DFT results

| Crystal | Space group | System | Theory | Volume per atom [Å³/atom] | experimental value |
|---|---|---|---|---|---|
| rhombohedral CuIn intermetallic | R$\bar{3}$m | - | PBEsol | 17.3 | - |
| wurtzite ZnS | P63mc | - | PBE | 20.2 | volume = 19.81 Å³/atom (diffraction) |
| triclinic Al$_{4}$AsPSb$_{2}$ | P1 | - | PET-OMat-S (machine-learned potential) | 25.9 | - |
| hexagonal ordered Ta$_{0.5}$Nb$_{0.5}$C | P$\bar{6}$m2 | - | PET-MAD-S 1.6 (machine-learned potential) | 13.1 | - |
| Cu2NiAg | F-43m | at 10 GPa | PBEsol | 11.9 | - |
| cubic boron arsenide | F$\bar{4}$3m | - | PBE+D3 | 13.7 | volume = 13.63 Å³/atom (diffraction) |
| monoclinic Li$_{3}$Ni$_{2}$O$_{6}$Sb | C2/m | - | PBE+U | 9.6 | volume = 9.40 Å³/atom (298 K, diffraction) |
| trigonal AsB$_{2}$GaN$_{2}$ | P3m1 | P = 2.5 GPa | PET-OMat-S (machine-learned potential) | 10.5 | - |
| trigonal NiMoAl$_{10}$ intermetallic | P312 | - | EAM (force field) | 16.4 | - |
| trigonal ordered Ge$_{0.25}$Si$_{0.75}$ | P3m1 | - | LDA | 20.4 | - |
| orthorhombic indium copper oxide (InCuO) | Cmme | - | PBE | 18.7 | - |
| B1 aluminum nitride | - | P = 10 GPa | MACE-MPA-0+D3(BJ) (machine-learned potential) | 7.8 | AlN (P63mc) at ambient pressure: volume = 10.43 Å³/atom (diffraction) |
| monoclinic GeSi$_{10}$Sn | Cm | -1.2% biaxial strain parallel to (001) | SevenNet-0 (machine-learned potential) | 21.2 | - |
| NiAs-type molybdenum mononitride | P6$_{3}$/mmc | - | PET-OMAD-S (machine-learned potential) | 9.8 | MoN (P63mc): volume = 10.01 Å³/atom (diffraction) |
| NbRu3O8 | Cmmm | -1.5% uniaxial strain along [100] | MACE-MPA-0 (machine-learned potential) | 11.2 | - |
| trigonal Cl$_{4}$N$_{4}$Ta$_{4}$W | P3m1 | P = 4 GPa | vdW-DF-cx | 15.3 | - |
| tetragonal lead gallium niobium oxide (Pb$_{2}$GaNbO$_{6}$) | P4/mmm | +1% biaxial strain parallel to (100) | MACE-MPA-0 (machine-learned potential) | 13.4 | - |
| rhombohedral CKOP | R3m | - | SevenNet-0 (machine-learned potential) | 31.7 | - |
| orthorhombic gold nickel fluoride (AuNiF$_{4}$) | Cmmm | - | PBE+U | 13.8 | - |
| orthorhombic ordered Sn$_{0.5}$Ge$_{0.5}$O$_{2}$ | Pmn2$_{1}$ | under uniaxial strain of +3% in the [100] direction | PBEsol | 10.9 | - |
| TiO2 | P3121 | - | PET-OMAD-S (machine-learned potential) | 19.6 | TiO2 (P42/mnm): volume = 10.41 Å³/atom (diffraction) |
| monoclinic Ge$_{2}$Ni$_{3}$PdSi$_{2}$ | Pm | +1% biaxial strain parallel to (001) | MACE-MPA-0 (machine-learned potential) | 13.6 | - |
| 2H-silver gallium oxide | P6$_{3}$/mmc | - | SevenNet-l3i5 (machine-learned potential) | 12.6 | AgGaO2 (Pna21): volume = 13.59 Å³/atom (293 K, diffraction) |
| Mo (molybdenum) | - | - | r2SCAN | 15.7 | volume = 15.59 Å³/atom (diffraction) |
| beta1-Ni$_{3}$Si | - | - | PBEsol | 10.4 | - |
| trigonal gallium indium antimonide (GaIn$_{2}$Sb$_{3}$) | P3m1 | - | PET-OMat-S (machine-learned potential) | 34.4 | - |
| IrPt3Si4 | Pm | - | PBEsol | 14.6 | - |
| rhombohedral Co$_{3}$GePtSi$_{3}$ | R3 | +2.4% biaxial strain parallel to (0001) | PBE | 12.6 | - |
| orthorhombic niobium tungsten molybdenum selenide (Nb$_{2}$WMoSe$_{8}$) | Pmm2 | +1% biaxial strain parallel to (010) | rev-vdW-DF2 | 21.5 | - |
| tetragonal Ge$_{2}$MoSi$_{2}$W | P4mm | under uniaxial strain of +0.5% in the [110] direction | PET-OMat-S (machine-learned potential) | 14.5 | - |
| trigonal Bi$_{4}$GeTe$_{7}$ | P$\bar{3}$m1 | - | LDA | 31.5 | - |
| monoclinic magnesium cadmium tin selenide (Mg$_{2}$CdSn$_{5}$Se$_{8}$) | Pm | - | rev-vdW-DF2 | 27.7 | - |